Compound  Symmetry  System  Functional  Remark  Work function Φ [eV]  lab value
delafossite CuInO$_{2}$(10$\bar{1}$0) slab  R$\bar{3}$m  5.7 Å thin film  GGA-PBEsol  -  5.58  -
PtCuAl3  P3m1  (11-20) surface, 8.5 Å film  GGA-PBEsol  -  4.72  -
ThCr2Si2-type As$_{2}$BaFe$_{2}$(101) slab  -  11.2 Å thin film  GGA-PBEsol  doubtful  4.22  As2BaFe2 (122-type iron arsenide, I4/mmm): work function = 1.8 eV ((001) face, photoemission spectroscopy)
Mo$_{3}$Sn  -  (0001)-oriented slab, approx. thickness 9 Å, Cd instead of the outermost Sn  LDA  -  5.23  -
orthorhombic CoSi$_{4}$Ti(010) slab  Amm2  6.9 Å thin film  r²SCAN  -  4.64  -
Heusler ZrCu2Al  Fm-3m  (110) surface, 6.6 Å film  GGA-PBEsol  -  4.37  -
CTa  -  (110)-oriented slab, approx. thickness 9 Å, Hf instead of the outermost Ta  r²SCAN  -  3.26  -
orthorhombic BCr(001) slab  -  5.8 Å thin film  WC  doubtful  4.55  BCr (Cmcm): work function = 3.03 eV (298 K)
HfZrN  Pmn21  (100) surface, 4.9 Å film  r²SCAN  -  3.44  -
tetragonal As$_{2}$CoLi$_{2}$Mn(001) slab  P$\bar{4}$m2  18.7 Å thin film  r²SCAN  doubtful  3.39  -
AgAl3  -  (11-20) film, about 10 Å thick, with Hg for the outermost Ag  GGA-PBEsol  -  4.28  -
monoclinic Ni$_{3}$Sb$_{2}$Sn$_{2}$(001) slab  C2/m  5.1 Å thin film  GGA-PBEsol  -  4.34  -